compound	symmetry	system	functional	remark	result	measured
Ni8Si	I4/mmm	-	PBEsol	-	mean E_vac for a set of vacancies 1.43 eV	-
Cu3TaSe3S	R3m	-	HSE06	-	theoretical band gap E_g 2.5 eV	-
LiTi7N8	Pmmm	neutral missing nitrogen atom (v_N)	r²SCAN	-	ΔM_tot per vacancy 0.00 μ_B	-
Ga2SnTe	I-42d	(110) face	HSE06, as a correction to r2SCAN+rVV10	-	IP (HSE06) 4.68 eV; EA (HSE06, most stable surface) 3.80 eV	-
Mg16Ta7NbN24	Pm	-	r2SCANh	-	theoretical band gap E_g 4.1 eV	-
MgNiIr	Imma	-	r2SCAN+rVV10	-	shear modulus μ 79 GPa; elastic modulus 207 GPa	-
Hf3Co2Zn3	Cmcm	(021) face	r²SCAN	perhaps lowered by a distortion	surface formation energy 1.6 J m⁻²	-
ScNbN2	R-3m	(10-14) face	r²SCAN	-	electron work function 2.7 eV	-
Y16ZrRu15O48	P-1	-	r²SCAN	-	theoretical band gap E_g 0.0 eV	-
ZnFeSi2O6	C2/c	-	r2SCAN+U+rVV10	-	atomic volume 11 Å3/atom	-
B2 AuCd	Pm-3m	-	r²SCAN	-	atomic volume 19 Å3/atom	volume = 18.30 Å³/atom (diffraction)
PaAs	Fm-3m	-	r²SCAN	-	shear modulus μ 64 GPa; elastic modulus 163 GPa	-
CdZnTe2	P-4m2	-	r2SCAN+rVV10	-	volumetric mass density 5.76 g/cm3; E_compound − E_competing phases 12 meV atom⁻¹; cohesive energy 2.52 eV per atom	-
ZrFe6Ga6	Immm	-	r²SCAN	-	volumetric mass density 7.75 g/cm3; E_compound − E_competing phases -27 meV atom⁻¹; cohesive energy 4.17 eV per atom; DOS at E_F 0.37 per eV per atom	-
Mg15Zn	P-6m2	-	r²SCAN	-	shear modulus μ 24 GPa; elastic modulus 60 GPa	-
Y6As5Te	C2/m	(131) face	r2SCAN+rVV10	-	electron work function 3.5 eV	-